{"compound": "TaPd5Te2", "space_group": "I4/mmm, no. 139", "method": "r2SCAN meta-GGA", "V/N [A^3/atom]": 19.8}
{"compound": "SrRuO3", "space_group": "P321, no. 150", "method": "r2SCAN meta-GGA", "V/N [A^3/atom]": 14.2, "lab value": "SrRuO3 (Pnma): volume = 12.08 Å³/atom (diffraction)"}
{"compound": "IrPt", "space_group": "P4/nmm", "method": "revTPSS", "V/N [A^3/atom]": 14.5}
{"compound": "CuSi2P3", "space_group": "Cc, no. 9", "method": "r2SCAN meta-GGA", "V/N [A^3/atom]": 17.8}
{"compound": "CaCd3S4", "space_group": "Pmn21, no. 31", "method": "r²SCAN+rVV10", "V/N [A^3/atom]": 26.3}
{"compound": "AgCu4I5", "space_group": "I-4, no. 82", "method": "r2SCAN meta-GGA", "V/N [A^3/atom]": 28.8}
{"compound": "YZrRe3Os", "space_group": "R3m, no. 160", "method": "r2SCAN meta-GGA", "V/N [A^3/atom]": 17.8}
{"compound": "InNbBO3N", "space_group": "P3", "method": "r2SCAN meta-GGA", "V/N [A^3/atom]": 16.5}
{"compound": "Ti4Hg2InC3", "space_group": "R3m, no. 160", "method": "r2SCAN meta-GGA", "V/N [A^3/atom]": 14.9}
{"compound": "Ag6NbP5N12", "space_group": "Pc, no. 7", "method": "r²SCANh", "V/N [A^3/atom]": 11.6}
{"compound": "Mo26Sb", "space_group": "Im-3m, no. 229", "method": "r2SCAN meta-GGA", "V/N [A^3/atom]": 15.8}
{"compound": "Al3Te2S", "space_group": "Cm, no. 8", "method": "HSEsol", "V/N [A^3/atom]": 28.3}
{"compound": "CsHf12B16Sb8", "space_group": "P-3m1, no. 164", "method": "r²SCAN+rVV10", "V/N [A^3/atom]": 17.4}
{"compound": "Ba23GeSb8(BO3)8", "space_group": "P3m1, no. 156", "method": "r2SCAN meta-GGA", "V/N [A^3/atom]": 24.8}
{"compound": "Zn3GeAs2S2", "space_group": "P-4m2", "method": "r2SCAN meta-GGA", "V/N [A^3/atom]": 21.0}
{"compound": "CaYCo2Al4", "space_group": "P21/m", "method": "r2SCAN meta-GGA", "V/N [A^3/atom]": 18.0}
{"compound": "EuAl", "space_group": "Pmmn, no. 59", "method": "r2SCAN meta-GGA", "V/N [A^3/atom]": 26.9}
{"compound": "Lu15Co19Ni14", "space_group": "R3m", "method": "r2SCAN meta-GGA", "V/N [A^3/atom]": 14.4}
{"compound": "Cs3CuWSeS4", "space_group": "P21/m, no. 11", "method": "r²SCAN+rVV10", "V/N [A^3/atom]": 34.6}
{"compound": "Ca5Y4Ge10", "space_group": "Pm, no. 6", "method": "r2SCAN meta-GGA", "V/N [A^3/atom]": 23.4}
{"compound": "Hf2In4Sn", "space_group": "P4/mbm, no. 127", "method": "DFT (PBEsol)", "V/N [A^3/atom]": 22.6}
{"compound": "ordered Ta0.5Nb0.5V8N9", "space_group": "P-6m2, no. 187", "method": "r2SCAN meta-GGA", "V/N [A^3/atom]": 8.8}
{"compound": "Hf2NI2", "space_group": "P-3c1", "method": "r²SCAN+rVV10", "V/N [A^3/atom]": 22.3}
{"compound": "Sr2MgOsSi2", "space_group": "P4/nmm", "method": "r2SCAN meta-GGA", "V/N [A^3/atom]": 24.0}
{"compound": "Os4PoTe7", "space_group": "R3, no. 146", "method": "r²SCAN+rVV10", "V/N [A^3/atom]": 22.4}
{"compound": "Ca2MnWO6", "space_group": "P21/c", "method": "r²SCAN+U", "V/N [A^3/atom]": 12.0}
{"compound": "TeSO6", "space_group": "P-1, no. 2", "method": "r²SCAN+D4", "V/N [A^3/atom]": 12.7}
{"compound": "Sc7Ta8N16", "space_group": "P-3m1, no. 164", "method": "r2SCAN meta-GGA", "V/N [A^3/atom]": 11.0}
{"compound": "LiAl3P2Te2", "space_group": "P-4m2, no. 115", "method": "r²SCAN+rVV10", "V/N [A^3/atom]": 24.4}
{"compound": "GdHf16V(CN2)9N18", "space_group": "Cm, no. 8", "method": "r2SCAN meta-GGA", "V/N [A^3/atom]": 12.4}
{"compound": "CsSnCl3", "space_group": "Pnma, no. 62", "method": "HSE06 hybrid DFT", "V/N [A^3/atom]": 34.8, "lab value": "CsSnCl3 (Pm-3m): volume = 33.35 Å³/atom (diffraction)"}
{"compound": "Rb6Mg5Br2Cl14", "space_group": "I4mm", "method": "r²SCAN+rVV10", "V/N [A^3/atom]": 26.2}